DFT results

SiS2-type beryllium dibromide by vdW-DF3-opt2 -> unit-cell edge length a 5.434 angstrom, cell parameter along the b axis 10.284 angstrom, unit cell dimension c 5.523 angstrom [experiment: a = 5.569, b = 10.405, c = 5.543 Å (diffraction, on the paper's own axes)]
argyrodite-type Ag$_8$SiS$_6$ (space group Pna2$_1$) by HSE -> unit-cell edge length a 15.154 angstrom, cell parameter along the b axis 7.542 angstrom, unit cell dimension c 10.655 angstrom [experiment: a = 15.058, b = 7.436, c = 10.541 Å (298 K, powder XRD, on the paper's own axes)]
zircon-type terbium orthovanadate by r²SCANh -> unit-cell edge length a 7.140 angstrom, unit cell dimension c 6.278 angstrom [experiment: a = 7.179, c = 6.324 Å (zircon)]
klockmannite cupric selenide (space group P6$_3$/mmc) by SCAN -> unit-cell edge length a 3.971 angstrom, unit cell dimension c 17.312 angstrom [experiment: a = 3.94, c = 17.25 Å (klockmannite, approximately B18 type, subcell; superstructure a'=12a)]
NaYbS$_2$ (space group R$\bar{3}$m) by GGA-PBEsol -> unit-cell edge length a 3.892 angstrom, unit cell dimension c 19.649 angstrom [experiment: a = 3.895, c = 19.831 Å (rhombohedral alpha-NaFeO2 delafossite, hexagonal setting, X-ray diffraction)]
rhombohedral arsenic by PBE+D3 -> unit-cell edge length a 3.782 angstrom, unit cell dimension c 10.140 angstrom [experiment: a = 3.768, c = 10.574 Å (arsenic type)]
InPS$_4$ (space group I$\bar{4}$) by rev-vdW-DF2 -> unit-cell edge length a 5.645 angstrom, unit cell dimension c 9.114 angstrom [experiment: a = 5.623 Å (tetragonal)]
orthorhombic dicadmium stannate by vdW-DF3-opt2 -> unit-cell edge length a 5.605 angstrom, cell parameter along the b axis 9.971 angstrom, unit cell dimension c 3.214 angstrom [experiment: a = 5.546, b = 9.888, c = 3.193 Å (diffraction, on the paper's own axes)]
Dy-211 (BaDy$_2$CuO$_5$) by revPBE+D3 -> unit-cell edge length a 12.156 angstrom, cell parameter along the b axis 5.663 angstrom, unit cell dimension c 7.144 angstrom [experiment: a = 12.248, b = 5.66, c = 7.173 Å (diffraction, on the paper's own axes)]
trigonal lithium metaniobate by r²SCAN -> unit-cell edge length a 5.138 angstrom, unit cell dimension c 13.885 angstrom [experiment: a = 5.148, c = 13.848 Å (powder XRD)]
B2 YMg by revPBE -> unit-cell edge length a 3.837 angstrom [experiment: a = 3.76 Å (CsCl type)]
CeCoIn$_5$ (space group P4/mmm) by HSE -> unit-cell edge length a 4.712 angstrom, unit cell dimension c 7.540 angstrom [experiment: a = 4.62, c = 7.56 Å (powder X-ray diffraction)]
PbVO3Cl (space group Pnma) by r²SCANh -> unit-cell edge length a 10.199 angstrom, cell parameter along the b axis 5.258 angstrom, unit cell dimension c 7.203 angstrom [experiment: a = 10.022, b = 5.288, c = 7.171 Å (single crystal, 153 K, single-crystal X-ray diffraction, on the paper's own axes)]
Ir$_2$S$_3$ (diiridium trisulfide) (space group Pbcn) by vdW-DF2 -> unit-cell edge length a 8.824 angstrom, cell parameter along the b axis 6.245 angstrom, unit cell dimension c 6.404 angstrom
calcite-type nickelous carbonate by r²SCAN+rVV10 -> unit-cell edge length a 4.583 angstrom, unit cell dimension c 14.525 angstrom [experiment: a = 4.598, c = 14.723 Å (calcite type, 299 K, X-ray diffraction)]
PrNi (space group Cmcm) by vdW-DF2 -> unit-cell edge length a 3.941 angstrom, cell parameter along the b axis 10.933 angstrom, unit cell dimension c 4.511 angstrom [experiment: a = 3.831, b = 10.543, c = 4.369 Å (diffraction, on the paper's own axes)]
CrF$_3$ (chromic fluoride) (space group R$\bar{3}$c) by vdW-DF-cx -> unit-cell edge length a 4.892 angstrom, unit cell dimension c 13.322 angstrom [experiment: a = 4.98, c = 13.22 Å (trigonal)]
eta-TiNi3 (space group P63/mmc) by r²SCAN -> unit-cell edge length a 5.066 angstrom, unit cell dimension c 8.251 angstrom [experiment: a = 5.1, c = 8.31 Å (D0_24)]
PtAs$_2$ (platinum diarsenide) (space group Pa$\bar{3}$) by r²SCAN-L -> unit-cell edge length a 6.059 angstrom [experiment: a = 5.95 Å (C2 (pyrite type), diffraction)]
BaIrO$_3$ (barium iridium trioxide) (space group Pm$\bar{3}$m) by GGA-PBEsol -> unit-cell edge length a 4.000 angstrom [experiment: a = 4.101 Å (diffraction)]
MgCr2O4 (space group Fd-3m) by vdW-DF2 -> unit-cell edge length a 8.510 angstrom [experiment: a = 8.333 Å (picrochromite, spinel, 299 K, X-ray diffraction)]
berthierite (FeSb$_2$S$_4$) by LDA -> unit-cell edge length a 10.915 angstrom, cell parameter along the b axis 3.564 angstrom, unit cell dimension c 13.275 angstrom [experiment: a = 11.423, b = 3.765, c = 14.174 Å (diffraction, on the paper's own axes)]
rock-salt gadolinium monoarsenide by optB86b-vdW -> unit-cell edge length a 5.851 angstrom [experiment: a = 5.854 Å]
Ba$_3$MgTa$_2$O$_9$ (barium magnesium tantalum oxide) (space group P$\bar{3}$m1) by LDA -> unit-cell edge length a 5.695 angstrom, unit cell dimension c 7.000 angstrom [experiment: a = 5.774, c = 7.094 Å (diffraction)]